DFT results

- NbWMo4 in Cmm2: PET-OMAD-S (machine-learned potential) (remark: without LO-TO splitting) maximum zone-center phonon frequency (no LO-TO splitting) 250 cm^-1
- L10 VPt, +1% axial strain in the [001] direction: DFT (PBEsol) (remark: without LO-TO splitting) maximum zone-center phonon frequency (no LO-TO splitting) 224 cm^-1
- zinc sulfide (ZnS) in P3m1, trigonal, +2% (11-20) biaxial strain: DFT (PBEsol) (remark: without LO-TO splitting) maximum zone-center phonon frequency (no LO-TO splitting) 328 cm^-1 [expt.: unstrained ZnS (F-43m): highest zone-centre phonon 277 cm⁻¹ (Raman scattering at room temperature)]
- KCd2BO3BrCl in R3, rhombohedral: HSE06 hybrid DFT (remark: without LO-TO splitting) maximum zone-center phonon frequency (no LO-TO splitting) 1264 cm^-1
- MgAl2O4 spinel in Fd-3m, cubic, +1% axial strain in the [110] direction: DFT (PBEsol) (remark: without LO-TO splitting) maximum zone-center phonon frequency (no LO-TO splitting) 738 cm^-1 [expt.: unstrained MgAl2O4 (cubic spinel, Fd-3m): highest zone-centre phonon 782 cm⁻¹ (single crystal, Raman spectroscopy)]
- chalcopyrite CuGaSe2 in I-42d, tetragonal, +0.8% axial strain in the [100] direction: CHGNet 0.3.0+D3(BJ) (machine-learned potential) (remark: without LO-TO splitting) maximum zone-center phonon frequency (no LO-TO splitting) 206 cm^-1 [expt.: unstrained CuGaSe2 (chalcopyrite, I-42d): highest zone-centre phonon 273 cm⁻¹ (single crystal, E mode, Raman)]
- Ir-Cu-Al compound IrCu2Al in F-43m, cubic: DFT (PBEsol) (remark: without LO-TO splitting) maximum zone-center phonon frequency (no LO-TO splitting) 313 cm^-1
- CsNS3 in R3m, rhombohedral: HSE06 hybrid DFT (remark: without LO-TO splitting) maximum zone-center phonon frequency (no LO-TO splitting) 854 cm^-1
- indium bismuth oxide (InBiO4) in P2/c, monoclinic, +1.5% (001) biaxial strain: PET-OMAD-S (machine-learned potential) (remark: without LO-TO splitting) maximum zone-center phonon frequency (no LO-TO splitting) 623 cm^-1
- cesium rubidium yttrium oxide (CsRbY2O4) in P-6m2, hexagonal: r2SCAN meta-GGA (remark: without LO-TO splitting) maximum zone-center phonon frequency (no LO-TO splitting) 505 cm^-1
- WSTe in R3m, rhombohedral, at p = 1 GPa: rev-vdW-DF2 (remark: without LO-TO splitting) maximum zone-center phonon frequency (no LO-TO splitting) 387 cm^-1
- Rb2ZnSiTe4 in I-42m, tetragonal: r2SCAN meta-GGA (remark: without LO-TO splitting) maximum zone-center phonon frequency (no LO-TO splitting) 353 cm^-1